Calculated properties

Task: estimate the r2SCAN result for tetragonal ZrGeO<sub>4</sub> (space group I4<sub>1</sub>/a).
Answer: mean atomic volume 11 Å³ per atom
In experiments on it, the volume is 10.41 Å³/atom (diffraction).

Task: estimate the PBEsol result for a neutral Sn vacancy (site 3 of 4) in Sn2GeSi5 (space group Cm) (48-atom cell).
Answer: average outward displacement of the defect's nearest neighbors -0.733 Å and maximum host-atom displacement 0.861 Å

Q: What does PBE give for Li2NbO2 (space group P-3m1)?
A: The theoretical bandgap is 0.0 eV.

Q: What does PBE+U give for an ultrathin sheet of orthorhombic VOCl (space group Pmmn) (2 ML)?
A: The CBM depth below vacuum is 4.7 eV.

Task: estimate the optB88-vdW result for monoclinic Nb<sub>5</sub>Te<sub>2</sub>S<sub>2</sub> (space group C2/m) (remark: doubtful: it includes the strain energy of another functional's geometry).
Answer: heat of formation -0.6 eV atom⁻¹

Task: estimate the LDA result for an ultrathin sheet of rhombohedral BeSiCTe (space group R3m) (4 ML).
Answer: DOS within ~0.2 eV of E<sub>F</sub> 0.199 states/eV per atom

Task: estimate the rVV10 result for monoclinic HfTiGe<sub>2</sub>Te<sub>8</sub> (space group Cm).
Answer: mean atomic volume 30 Å³ per atom

Task: estimate the rigid-ion Morse (force field) result for orthorhombic BaSrSnTiO<sub>6</sub> (space group Pmmm).
Answer: mean atomic volume 13 Å³ per atom

Task: estimate the PBE result for γ-TiAl.
Answer: a 2.820 Å, c-axis length 4.076 Å, mass density 3.834 g/cm³, mean NN distance 2.820 Å and minimum interatomic distance 2.820 Å
When TiAl (tetragonal P4/mmm) is measured, a = 2.826, c = 4.074 Å (phase in multiphase Dy-doped Ti-Al alloy, XRD Rietveld refinement). When TiAl (γ, tetragonal, P4/mmm) is measured, the density is 3.84 g/cm³.

Task: estimate the HSE06@PBE result for a sheet of B2CS (remark: doubtful).
Answer: CBM depth below vacuum 2.8 eV

Task: estimate the r2SCAN result for the hexagonal Fe<sub>3</sub>Ge<sub>2</sub>(11-20) surface (space group P-6m2) (5.9 Å thick film) (remark: doubtful).
Answer: work function Φ 4.6 eV

Task: estimate the LDA result for the (010) surface of Au2O3 (space group Fdd2) (12.8 Å film) (remark: doubtful: it includes the strain energy of another functional's geometry).
Answer: E<sub>surf</sub> 1.6 J/m^2

Task: estimate the PBE result for the 4H-SiC(10-10) surface (slab thickness 5.4 Å, H-passivated).
Answer: theoretical E<sub>g</sub> (direct) 3.167 eV
In the lab, bulk SiC (cubic, F-43m) shows a smallest direct gap of 6.0 eV (300 K).

Task: estimate the PBE0 result for the Cd<sub>Zn</sub> defect (site 5 of 5) in monoclinic ordered Mg<sub>0.375</sub>Zn<sub>0.625</sub>S (space group Pm) (1 out of 10).
Answer: theoretical maximum gap around the Fermi energy 4.186 eV and theoretical highest occupied to lowest unoccupied eigenvalue gap 4.186 eV

Q: What does r²SCAN+D3(BJ) give for the neutral Ir<sub>i</sub> defect in trigonal RuIrBr<sub>6</sub> (space group P-31m) (24-atom host supercell, chemical potentials taken from the elemental phases)?
A: The formation energy is 3.3 eV.

Task: estimate the PBEsol result for the (11-20) surface of ZnSiN2 (space group P3m1) (4.6 Å film).
Answer: theoretical bandgap 1.2 eV